Computed values

With SevenNet-0 (machine-learned potential), we obtain for Zn3SSe2 (space group I-4m2) a Hill shear modulus of 24.52 GPa, a Young's modulus E in the Hill approximation of 65.05 GPa, an elastic stiffness coefficient c11 of 102.1 GPa, an elastic stiffness coefficient c12 of 33.42 GPa, an elastic stiffness coefficient c13 of 52.46 GPa and an elastic stiffness coefficient c33 of 80.90 GPa.
With DFT-LDA, we obtain for Si2N2O (space group Cmc21) (-1.2% uniaxial strain along [100]) a maximum distance from Si to its first-shell neighbors of 1.724 Å and an average strain perpendicular to the loading direction of 0.254 %.
Calculations on CrVS4 (space group P2/m) (-1.5% biaxial strain in the (001) plane) with PBE+D3(BJ) yield a maximum distance from V to its first-shell neighbors of 2.324 Å and a strain along the (001) plane normal of 1.337 %.
With B3LYP, we obtain for CeSrO3 (space group P3m1) (biaxial ε_∥ = +0.8%, (0001) plane) a computed lowest direct bandgap of 3.715 eV.
With PBE+D3(BJ), we obtain for BiCdO2Cl (space group P2_1/m) (uniaxial [001] strain of +1%, laterally clamped) a strain energy per atom of 0.432 meV atom⁻¹ and a σ (uniaxial, tension positive) of 0.947 GPa.
Calculations on BaSrTi2O6 (space group R3m) with r2SCANh yield a computed energy gap of 3.35 eV. Experiment gives Ba0.5Sr0.5TiO3 (alloy, Pm-3m) an optical gap of 3.2 eV (film, spin-coated at 8000 rpm on Si, annealed at 850 C, Tauc plot from reflectance).
Calculations on CuAsS2 (space group P-4m2) with rSCAN yield a mean density of states in a window of roughly ±0.2 eV centred on E_F of 0.238 states/eV per atom and an average Fermi velocity of 6.884 10⁵ m/s.
Calculations on Pb2Ge5C (space group P3m1) with MACE-MPA-0 (machine-learned potential) yield a heat of formation of 0.54 eV/atom.
With DFT (r2SCAN), we obtain for C15 ZrV2 (space group Fd-3m) (+2.4% biaxial strain in the (001) plane, other dimensions held) a mean density of states in a window of roughly ±0.2 eV centred on E_F of 2.357 states/eV per atom, a strain energy per atom of 16.73 meV atom⁻¹ and a direction-averaged in-plane stress σ_ip (positive for tension) of 6.019 GPa.
Calculations on SnHf2Sr3O9 (space group P-3m1) (biaxial ε_∥ = +1.6%, (0001) plane) with DFT (PBEsol) (remark: doubtful) yield a strain energy per atom of 6.281 meV atom⁻¹.
Calculations on RuCo2PtAl4 (space group Cmmm) (-0.5% biaxial strain in the (001) plane) with DFT (PBEsol) yield a mean density of states in a window of roughly ±0.2 eV centred on E_F of 0.349 states/eV per atom, a strain energy per atom of 0.557 meV atom⁻¹ and a direction-averaged in-plane stress σ_ip (positive for tension) of -1.561 GPa.
With SevenNet-l3i5 (machine-learned potential), we obtain for GaCu2N2I (space group I-4m2) a Hill shear modulus of 26.30 GPa, a Young's modulus E in the Hill approximation of 73.27 GPa, an elastic stiffness coefficient c11 of 158.3 GPa, an elastic stiffness coefficient c12 of 126.2 GPa, an elastic stiffness coefficient c13 of 83.06 GPa and an elastic stiffness coefficient c33 of 140.1 GPa.
Calculations on C15 Al2Lu with DFT (PBE) yield an average volume per atom of 19.4 Å3/atom.
With revTPSS, we obtain for BiMn (space group P6_3/mmc) (biaxial ε_∥ = -1.5%, (11-20) plane) a magnetic moment per atom of 1.67 μB per atom. Experimentally, BiMn (P63/mmc) has a net moment of 2.05 μB/atom (at 5 K, by magnetometry, on a single crystal).
Calculations on ZrHfO4 (space group P-4m2) (uniaxial [110] strain of +2%) with SCAN yield a computed lowest direct bandgap of 4.683 eV.
With r2SCAN+D4, we obtain for Ga3B3N5As (space group P3m1) (-2.4% equibiaxial strain in (0001), other strain components zero) (remark: doubtful) a mean density of states in a window of roughly ±0.4 eV centred on E_F of 0.109 states/eV per atom.
With DFT-LDA, we obtain for ReMoS4 (space group P-3m1) (under an applied pressure of 6 GPa) a mean density of states in a window of roughly ±0.4 eV centred on E_F of 0.415 states/eV per atom.
With DFT-LDA, we obtain for SnPb2S2Se (space group Imm2) a frequency of the lowest Γ-point optical mode (negative values denote imaginary frequencies) of -66.72 cm⁻¹.
With LAK, we obtain for NbWO4 (space group Cmmm) (remark: doubtful: it includes the strain energy of another functional's geometry) a heat of formation of -2.41 eV/atom.
With DFT (PBEsol), we obtain for GeSiO4 (space group I4_1md) (uniaxial [110] strain of +1%) a conduction-band effective mass of 0.34 m0.
With DFT (PBE), we obtain for PbSi3C4 (space group P3m1) a heat of formation of 0.36 eV/atom.
With vdW-DF-cx, we obtain for MoW2O9 (space group Cmmm) (biaxial ε_∥ = +1%, (010) plane) a strain energy per atom of 4.440 meV atom⁻¹ and a direction-averaged in-plane stress σ_ip (positive for tension) of 4.603 GPa.
With PBE+D3(BJ), we obtain for GaBNP (space group P-6m2) an average volume per atom of 14.8 Å3/atom.
With LAK, we obtain for Ga2Fe3Mo3 (space group R-3m) a mean density of states in a window of roughly ±0.2 eV centred on E_F of 0.715 states/eV per atom, a spin polarization near E_F of -12.27 % and a largest local spin magnetic moment μ_spin of 2.661 μ_B.
Calculations on ZnCdO2 (space group P3m1) with DFT (r2SCAN) yield a computed lowest direct bandgap of 0.401 eV.
With SevenNet-l3i5 (machine-learned potential), we obtain for AgAuTa6 (space group Pm-3) a frequency of the lowest Γ-point optical mode (negative values denote imaginary frequencies) of 28.29 cm⁻¹.
With rVV10, we obtain for hexagonal GeSb4Te7 (space group P-3m1) (biaxial ε_∥ = -1%, (0001) plane) a strain energy per atom of 1.409 meV atom⁻¹ and a direction-averaged in-plane stress σ_ip (positive for tension) of -0.690 GPa.
Calculations on InOF (space group Fddd) with DFT (PBE) yield a conduction-band effective mass of 0.22 m0.
With rev-vdW-DF2, we obtain for Co2Ru2TiTa (space group Imm2) (biaxial ε_∥ = -4.5%, (010) plane) an average volume per atom of 13.2 Å3/atom.
With DFT-LDA, we obtain for InSbSeTe2 (space group R3m) (cell parameters taken from BiSbSeTe2) (remark: doubtful: the gap is so narrow that the bands may be crossed or inverted) a computed lowest direct bandgap of 0.222 eV.
With PBE+D3(BJ), we obtain for SnPtS4 (space group P2/m) an average volume per atom of 20.0 Å3/atom.
With HSEsol, we obtain for Nb2TiCrN4 (space group P2/m) a magnetic moment per atom of 0.00 μB per atom.